DFT results

DFT-PBEsol run on Cr2Ge2STe3 (R3m) finished: net moment = 1.00 μB per atom
DFT-HSE06 run on beta-hafnium chloronitride finished: density = 6.684 g/cm³, mean distance to the nearest neighbour = 2.323 Å, lattice constant a = 3.579 Å, lattice constant c = 30.63 Å, mean distance from the Cl site to its 10 nearest neighbours = 3.171 Å [lab value: a = 3.577, c = 27.711 Å (single crystal, single-crystal X-ray diffraction)]